DFT results

Compound, Space group, Functional, Remark, Result, experiment
tetragonal potassium azide, "I4/mcm, #140", RPBE, "of the electrons alone, at long wavelengths", optical refractive index 1.52; double refraction 0.206, "size of the birefringence = 0.14 (at 589 nm, approximate value)"
rock-salt magnesium sulphide, "Fm-3m, #225", r2SCAN+D4, -, mean atomic volume 17.4 A^3/atom, volume = 17.61 Å³/atom (diffraction)